DFT results

Q: What does DFT (r2SCAN) give for Ta3Pt4 (I4/mmm)?
A: The N(E) within ~0.2 eV of EF is 0.433 states/eV per atom.

Task: estimate the OFR2 result for Cu2ZnGeS2Se2 (Fmm2) (remark: doubtful: it includes the strain energy of another functional's geometry).
Answer: formation energy -0.44 eV/atom

Q: What does DFT (r2SCAN) give for Pb₂AlTaO₆ (R3̄)?
A: The cell volume per atom is 12.1 Å³/atom.

Q: What does DFT (r2SCAN) give for Mg₂Cd₄Se₃STe₂ (P1)?
A: The bulk modulus B is 48 GPa.

Q: What does DFT (r2SCAN) give for rock salt TaC (Fm3̄m) (+1.6% biaxial strain in the (110) plane)?
A: The cell volume per atom is 11.3 Å³/atom.
Experimentally, unstrained TaC (Fm-3m) has a volume of 11.04 Å³/atom (diffraction).

Q: What does DD-RSH-CAM give for HgF₂ (Pnma)?
A: The calculated electronic band gap is 5.07 eV.

Task: estimate the HSE06+D3(BJ) result for BiScSb₂S₆ (R3m).
Answer: minimum optical phonon frequency ω_min at the Γ point (imaginary modes negative) 23.77 cm^-1

Q: What does GAM give for WPt2 (I4/mmm) (remark: doubtful)?
A: The ⟨vF⟩ is 1.912 10⁵ m/s.

Q: What does hybrid DFT (HSE06) give for Ba₂LiO₂Br (R3̄m) (on the lattice of Sr2LiO2Br)?
A: The calculated lowest direct bandgap is 5.386 eV.

Task: estimate the PET-OMAD-S (machine-learned potential) result for WB₂ (Pmmn) (remark: without LO-TO splitting).
Answer: top zone-centre optical mode 746 cm^-1

Q: What does DFT (r2SCAN) give for Na₃Ca₃P₂Sb (P6̄2m) (on the lattice of Na3Sr3P2Sb)?
A: The calculated electronic band gap is 1.02 eV.

Q: What does DFT (PBEsol) give for PtNiB₂ (Pmn2₁)?
A: The cell volume per atom is 9.5 Å³/atom.

Task: estimate the MACE-MPA-0 (machine-learned potential) result for SrB2SiS6 (P1).
Answer: cell volume per atom 18.8 Å³/atom

Task: estimate the DFT (PBEsol) result for Na2TlBiIBr5 (P1).
Answer: formation energy -1.16 eV/atom

Q: What does DFT (PBEsol) give for Ga2Te5 (I4/m) (-2.4% uniaxial strain along [001]) (remark: without LO-TO splitting)?
A: The top zone-centre optical mode is 231 cm^-1.

Q: What does PET-OMAD-S (machine-learned potential) give for SrAuCuSi2 (I-4m2) (-0.8% uniaxial strain along [001]) (remark: without LO-TO splitting)?
A: The top zone-centre optical mode is 384 cm^-1.